First-principles data

When InGa$_2$Al$_3$Sb$_6$ (P3m1, #156) (under an applied pressure of 1 GPa) is calculated with BEEF-vdW, the volume is 31 Å^3/atom.

When ordered Si$_{0.25}$Ge$_{0.75}$S$_{1.5}$Se$_{0.5}$ (P1, #1) is calculated with rVV10 (remark: doubtful: it relaxed to a cell whose proportions differ from the given one's by over 8%), the bulk modulus B$_0$ is 18 GPa.

We ran SevenNet-0 (machine-learned potential) on Zr$_6$Al$_2$GaN$_3$ (C2/m, #12) and found that its volume is 17 Å^3/atom.

When YPt$_3$Ga$_4$ (P4/mmm, #123) is calculated with PET-OMat-S (machine-learned potential) (remark: without LO-TO splitting), the highest phonon wavenumber at q = 0 (without LO–TO splitting) is 196 cm^-1.

When IrRh2Pt (I-4m2) is calculated with HSE, the E$_f$ is 0.0 eV per atom.

When Sn2SiC3 (Imm2) is calculated with PET-OMAD-S (machine-learned potential), the bulk modulus B$_0$ is 154 GPa.

When Pb2MgSn2S5 (R-3m) (on the lattice of Pb2CdSn2S5) is calculated with r²SCAN (remark: without LO-TO splitting), the highest phonon wavenumber at q = 0 (without LO–TO splitting) is 273 cm^-1.

We ran HSE on ordered Hf$_{0.5}$Zr$_{1.5}$Ag (P4mm, #99) (remark: without LO-TO splitting) and found that its highest phonon wavenumber at q = 0 (without LO–TO splitting) is 212 cm^-1.

We ran r²SCAN on ordered Zr$_{2.5}$Ti$_{0.5}$Si$_2$ (P4/m, #83) and found that its volume is 18 Å^3/atom.

We ran r²SCAN on matlockite-type BaHCl and found that its volume is 23 Å^3/atom. Experiment gives it a volume of 23.29 Å³/atom (diffraction).

We ran r²SCAN on W3TaSe4Te4 (Pmm2) (remark: doubtful: it includes the strain energy of another functional's geometry) and found that its E$_f$ is -0.4 eV per atom.

We ran PBEsol+DMFT on TiMnRu$_2$ (P4/mmm, #123) and found that its largest local d moment surviving at long times in the paramagnet is 3.234 Bohr magnetons and its maximum short-time (τ = 0) d-shell moment is 3.484 Bohr magnetons.

We ran rVV10 on Rb$_2$Ag$_2$TiSe$_4$ (C222, #21) (remark: doubtful) and found that its CBM effective mass is 0.97 m_0.

When Pt3Rh (Pm-3m) (on the lattice of Mn3Rh) is calculated with rSCAN, the DOS within ~0.2 eV of E$_F$ is 1.112 states/eV per atom and the mean Fermi speed is 5.430 10⁵ m/s.

We ran GGA-PBEsol on BeCu$_2$SnTe$_4$ (I$\bar{4}$2m, #121) and found that its DOS within ~0.2 eV of E$_F$ is 0.156 states/eV per atom.

We ran SevenNet-l3i5 (machine-learned potential) on Li2BaGeO4 (I-42m) (remark: without LO-TO splitting) and found that its highest phonon wavenumber at q = 0 (without LO–TO splitting) is 672 cm^-1.

We ran r²SCAN on YOBr (P4/nmm) and found that its computed energy band gap is 5.1 eV.

When Ba$_3$SrTa$_2$O$_9$ (P$\bar{3}$m1, #164) (+2.4% equibiaxial strain in (10$\bar{1}$0), other strain components zero) is calculated with TM, the E(ε) − E(0) is 11.54 meV per atom and the ⟨σ$_∥$⟩ (tension positive) is 4.907 GPa.

When ReAlSn (P4/nmm) is calculated with r2SCAN-L, the E$_f$ is 0.0 eV per atom.

When Mn2FeZn (P4/mmm) is calculated with vdW-DF-cx, the net magnetization is 1.5 μB/atom.

We ran r²SCAN on LaAu$_2$ZnGe (I$\bar{4}$m2, #119) and found that its volume is 21 Å^3/atom.

When ScPtP (F$\bar{4}$3m, #216) is calculated with r²SCAN, the CBM effective mass is 0.06 m_0.

We ran HSE on LaAuCuGa (R3m) and found that its E$_f$ is -0.5 eV per atom.

We ran AM05 on ordered LaAlSe$_{1.5}$S$_{0.5}$ (Pm, #6) (remark: doubtful: the cell and its end members may not have kept one structure) and found that its mixing enthalpy with respect to Pmn21 LaAlSe$_2$ and Pmn21 LaAlS$_2$ is 7.875 meV per atom.

When NbMo$_4$Pt$_2$Ru (P$\bar{4}$m2, #115) is calculated with MACE-MPA-0 (machine-learned potential), the polycrystalline shear modulus in the Voigt-Reuss-Hill approximation is 75.78 GPa, the Hill Young's modulus E$_H$ is 206.1 GPa, the c$_{11}$ is 405.5 GPa, the c$_{12}$ is 172.9 GPa, the c$_{13}$ is 160.2 GPa and the c$_{33}$ is 410.1 GPa.

We ran r²SCAN on ordered Ga$_{0.5}$Al$_{0.5}$O (R$\bar{3}$m, #166) (uniaxially strained by -1.2% along [1$\bar{1}$00]) and found that its frequency of the lowest Γ-point optical mode (negative values denote imaginary frequencies) is 120.7 cm^-1.

We ran LDA on Li$_2$GeN$_2$ (I4/mmm, #139) (remark: without LO-TO splitting) and found that its highest phonon wavenumber at q = 0 (without LO–TO splitting) is 974 cm^-1.

When Fe$_3$Co$_4$Ge (P4/mmm, #123) is calculated with PBEsol+DMFT, the largest local d moment surviving at long times in the paramagnet is 2.551 Bohr magnetons and the maximum short-time (τ = 0) d-shell moment is 2.767 Bohr magnetons.

When BaPtZn$_2$Ge (I4mm, #107) is calculated with HSE, the E$_f$ is -0.6 eV per atom.

When Hf$_6$Nb$_2$VIn$_3$ (Cmmm, #65) is calculated with AM05, the net magnetization is 0.1 μB/atom.

When LaSc$_3$S$_4$ (Pm$\bar{3}$m, #221) is calculated with HSE12, the frequency of the lowest Γ-point optical mode (negative values denote imaginary frequencies) is 95.95 cm^-1.

We ran GGA-PBEsol on ordered Sc$_{0.4}$In$_{0.4}$Al$_{0.2}$N (R3m, #160) (under an applied pressure of 4 GPa) and found that its ε$_s$ is 35.